Simulation summary

formula & symmetry & system & functional & remark & magnetic moment [μB/atom] & lab value \\
\hline
Tl2CuNiCl6 & P-3m1 & - & LDA & - & 0.10 & - \\
Heusler MnCo2Ge & - & (001) plane strained biaxially by +1.6%, remaining dimensions unchanged & BLYP & - & 1.26 & unstrained MnCo2Ge (L21 Heusler, Fm-3m): saturation moment per atom = 1.246 μB (5 K, SQUID magnetometry) \\
VNi7 & Fm-3m & +1% (001) biaxial strain & PBEsol & - & 0.19 & - \\
IrNi2AgO6 & R3 & - & r2SCAN+rVV10 & doubtful & 0.22 & - \\
Mg2ZrMnN4 & P2/m & - & PBEsol+SOC & - & 0.38 & - \\
WTiCo8Al2 & P3m1 & - & r2SCAN & - & 1.05 & - \\
FePt2Ni & P4/mmm & applied [110]–[001] shear of +2.25% & r2SCAN-L & - & 1.21 & - \\
SrRh2O6 & P-31m & - & HISS & - & 0.44 & - \\
FeCoIn & P3m1 & - & r2SCAN & - & 1.28 & - \\
Sc2FeCo3 & R-3m & (0001) plane strained biaxially by +1.6%, remaining dimensions unchanged & WC & - & 0.66 & - \\
VNbO4 & P-4m2 & - & TPSS & - & 0.33 & - \\
CrB2 & Cmmm & magnetic moments in a 90° spiral & LDA & - & 0.00 & - \\